Be2ZnP2 (space group R3m)
functional: PBEsol
volume: 14.8 Å³/atom

Pm2GeBr2 (space group R-3m)
functional: optB86b-vdW
volume: 30.4 Å³/atom

BaGeSe3 (space group Cmc21)
functional: r²SCAN+rVV10
volume: 28.8 Å³/atom

LiCuTe2 (space group Pmm2)
functional: r²SCAN+rVV10
volume: 23.4 Å³/atom

RuO3 (space group R-3c)
functional: r2SCAN
volume: 10.9 Å³/atom

CaSn3S4 (space group Cmc21)
functional: r²SCAN+rVV10
volume: 23.8 Å³/atom

Rb2Pd3Tl4 (space group R-3m)
functional: PBEsol
volume: 26.0 Å³/atom

MgBe2N2 (space group P-3m1)
functional: HSE06
volume: 7.5 Å³/atom
lab value: volume 7.70 Å³/atom (diffraction)

Sc2AsS (space group R-3m)
functional: r2SCAN
volume: 19.2 Å³/atom

NiAs-type ZrTe
functional: r²SCAN+D4
volume: 23.9 Å³/atom
lab value: volume 22.49 Å³/atom (diffraction)

Rh3PtPbSb3 (space group P3m1)
functional: PBEsol
volume: 19.5 Å³/atom

Li5Ba3Zn4 (space group P3m1)
functional: r2SCAN
volume: 27.8 Å³/atom

SbOI (space group C2/m)
functional: r²SCAN+rVV10
volume: 24.7 Å³/atom

Li(NH3)I (space group Cmc21)
functional: vdW-DF3-opt2
volume: 15.8 Å³/atom

CaLaReH6 (space group F-43m)
functional: r²SCANh
volume: 11.3 Å³/atom

BiI2Br (space group Pnma)
functional: r²SCAN+D3
volume: 41.0 Å³/atom